{"compound": "VAu3 (110)", "space_group": "P4/nmm, No. 129", "system": "11.0 Å slab", "method": "r2SCAN", "mean density of states in a window of roughly ±0.2 eV centred on EF [states/eV per atom]": 0.603}
{"compound": "Zr6RuIn", "space_group": "R-3, No. 148", "method": "PBEsol", "mean density of states in a window of roughly ±0.2 eV centred on EF [states/eV per atom]": 1.052, "isotropic shear modulus μ (Hill approximation) [GPa]": 49.20, "polycrystalline Young's modulus (Hill) [GPa]": 127.8, "elastic stiffness c11 [GPa]": 168.4, "elastic stiffness c12 [GPa]": 60.21, "elastic stiffness c13 [GPa]": 77.22}
{"compound": "SrAg2GaGe", "space_group": "I4mm, No. 107", "method": "PBEsol", "mean density of states in a window of roughly ±0.2 eV centred on EF [states/eV per atom]": 0.405, "isotropic shear modulus μ (Hill approximation) [GPa]": 30.88, "polycrystalline Young's modulus (Hill) [GPa]": 80.75, "elastic stiffness c11 [GPa]": 120.6, "elastic stiffness c12 [GPa]": 23.49, "elastic stiffness c13 [GPa]": 58.49}
{"compound": "Ta2NbAsP2 (010)", "space_group": "Amm2, No. 38", "system": "10.0 Å slab", "method": "r²SCAN+D3(BJ)-ATM+SOC", "mean density of states in a window of roughly ±0.2 eV centred on EF [states/eV per atom]": 0.276}
{"compound": "MgSc3Fe2", "space_group": "P4/mmm", "system": "(101) surface, 11.9 Å film", "method": "PBEsol", "mean density of states in a window of roughly ±0.2 eV centred on EF [states/eV per atom]": 0.853, "spin polarization near the Fermi level [%]": -29.02, "largest atomic spin magnetic moment [Bohr magnetons]": 2.348}
{"compound": "PtCu6", "space_group": "R-3m", "method": "r2SCAN", "mean density of states in a window of roughly ±0.2 eV centred on EF [states/eV per atom]": 0.291}
{"compound": "GaAlAsSb (010)", "space_group": "Cm, No. 8", "system": "8.0 Å slab", "method": "r²SCAN+D3(BJ)", "mean density of states in a window of roughly ±0.2 eV centred on EF [states/eV per atom]": 0.447}
{"compound": "Mg3Ga (111)", "space_group": "Pm-3m, No. 221", "system": "7.5 Å slab", "method": "HSE06", "mean density of states in a window of roughly ±0.2 eV centred on EF [states/eV per atom]": 0.300}
{"compound": "NiAu5", "system": "(100)-oriented slab, approximately 13 Å in thickness, {100}-oriented in the parent tetragonal frame, silver in place of the outermost gold", "method": "LDA", "mean density of states in a window of roughly ±0.2 eV centred on EF [states/eV per atom]": 0.499}
{"compound": "Hf5NbRh4 (110)", "space_group": "P4/mmm, No. 123", "system": "9.3 Å slab", "method": "vdW-DF2", "mean density of states in a window of roughly ±0.2 eV centred on EF [states/eV per atom]": 0.888}
{"compound": "IrNiCuAl", "space_group": "F-43m", "method": "HISS", "mean density of states in a window of roughly ±0.2 eV centred on EF [states/eV per atom]": 0.292, "mean Fermi speed [10⁵ m/s]": 7.028}
{"compound": "RuCo2Ni2Al5 (11-20)", "space_group": "Cm, No. 8", "system": "4.1 Å slab", "method": "r2SCAN", "mean density of states in a window of roughly ±0.2 eV centred on EF [states/eV per atom]": 0.577, "spin polarization near the Fermi level [%]": 11.46, "largest atomic spin magnetic moment [Bohr magnetons]": 1.563}
{"compound": "Ba3Ga4Si2", "space_group": "C2/m", "system": "(110) surface, 12.1 Å film", "method": "PBEsol", "mean density of states in a window of roughly ±0.2 eV centred on EF [states/eV per atom]": 0.558}
{"compound": "La3Zn2Al (110)", "space_group": "P4/mmm, No. 123", "system": "10.4 Å slab", "method": "optB88-vdW", "mean density of states in a window of roughly ±0.2 eV centred on EF [states/eV per atom]": 0.863}
{"compound": "Pt3Sn4 (001)", "space_group": "C2/m, No. 12", "system": "10.8 Å slab", "method": "HISS", "mean density of states in a window of roughly ±0.2 eV centred on EF [states/eV per atom]": 0.385}
{"compound": "Mg2Pd2In3 (100)", "space_group": "C2/m, No. 12", "system": "13.7 Å slab", "method": "r2SCAN", "remark": "doubtful", "mean density of states in a window of roughly ±0.2 eV centred on EF [states/eV per atom]": 0.452}
{"compound": "CaGe2P2", "space_group": "R-3m, No. 166", "system": "two-dimensional (2D) nanosheet, 2-layer", "method": "r2SCAN", "mean density of states in a window of roughly ±0.2 eV centred on EF [states/eV per atom]": 0.073}
{"compound": "EuCd2Sb2", "space_group": "P-3m1, No. 164", "method": "PBEsol+SOC", "mean density of states in a window of roughly ±0.2 eV centred on EF [states/eV per atom]": 0.746, "largest atomic spin magnetic moment [Bohr magnetons]": 6.571, "max. abs. orbital moment on a single atom [Bohr magnetons]": 0.219}
{"compound": "Ba2PtAl2", "space_group": "R-3m", "system": "(11-20) surface, 8.6 Å film", "method": "r2SCAN", "mean density of states in a window of roughly ±0.2 eV centred on EF [states/eV per atom]": 0.848}
{"compound": "Ti2CoGa3", "space_group": "P63/mmc", "system": "(10-10) surface, 8.7 Å film", "method": "LDA", "mean density of states in a window of roughly ±0.2 eV centred on EF [states/eV per atom]": 1.168, "spin polarization near the Fermi level [%]": -0.42, "largest atomic spin magnetic moment [Bohr magnetons]": 0.241}
{"compound": "Mg2YGa4 (001)", "space_group": "C2/c, No. 15", "system": "8.7 Å slab", "method": "HSE06", "mean density of states in a window of roughly ±0.2 eV centred on EF [states/eV per atom]": 0.460}
{"compound": "Ta6VFe", "space_group": "I4/mmm", "method": "GAM", "mean density of states in a window of roughly ±0.2 eV centred on EF [states/eV per atom]": 1.089}
{"compound": "kagome iron monogermanide", "method": "r2SCAN", "mean density of states in a window of roughly ±0.2 eV centred on EF [states/eV per atom]": 0.552, "spin polarization near the Fermi level [%]": -7.46, "largest atomic spin magnetic moment [Bohr magnetons]": 2.139, "observed": "ordered moment 1.5 μB (B35-type hexagonal kagome (CoSn type), single crystal, for Fe, neutron scattering)"}
{"compound": "BaMgAuGa2", "space_group": "Imm2, No. 44", "method": "PBEsol", "mean density of states in a window of roughly ±0.2 eV centred on EF [states/eV per atom]": 0.490}
{"compound": "Au3Sb2", "space_group": "R-3m, No. 166", "method": "rev-vdW-DF2", "mean density of states in a window of roughly ±0.2 eV centred on EF [states/eV per atom]": 0.428}
{"compound": "YSc2Ni3 (110)", "space_group": "P4/mmm, No. 123", "system": "6.8 Å slab", "method": "optPBE-vdW", "remark": "doubtful", "mean density of states in a window of roughly ±0.2 eV centred on EF [states/eV per atom]": 0.776}
{"compound": "MoIr2 (001)", "space_group": "I41/amd, No. 141", "system": "11.5 Å slab", "method": "HSE06", "mean density of states in a window of roughly ±0.2 eV centred on EF [states/eV per atom]": 0.579}
{"compound": "VMo2 (010)", "space_group": "Cmcm, No. 63", "system": "19.5 Å slab", "method": "PBEsol", "remark": "doubtful: the k-mesh, or the interpolation on it, may be too coarse", "mean density of states in a window of roughly ±0.2 eV centred on EF [states/eV per atom]": 0.670}
{"compound": "Rh2ZnGe", "space_group": "Fm-3m", "system": "(110) surface, 6.3 Å film", "method": "PBEsol", "mean density of states in a window of roughly ±0.2 eV centred on EF [states/eV per atom]": 0.543}
{"compound": "tricopper silicide (Cu3Si)", "space_group": "P63/mmc, No. 194", "system": "(0001) face, 6.1 Å slab", "method": "BEEF-vdW", "remark": "doubtful", "mean density of states in a window of roughly ±0.2 eV centred on EF [states/eV per atom]": 0.350}
{"compound": "SnTaVS6", "space_group": "Cm, No. 8", "system": "two-dimensional (2D) nanosheet, 2-layer", "method": "MS-B86bl", "remark": "doubtful: the average over energy may be far from the value at the Fermi level itself, and can even change the other way", "mean density of states in a window of roughly ±0.2 eV centred on EF [states/eV per atom]": 0.136}
{"compound": "ZrTa4C5", "space_group": "I4/mmm", "method": "HSE06", "mean density of states in a window of roughly ±0.2 eV centred on EF [states/eV per atom]": 0.253}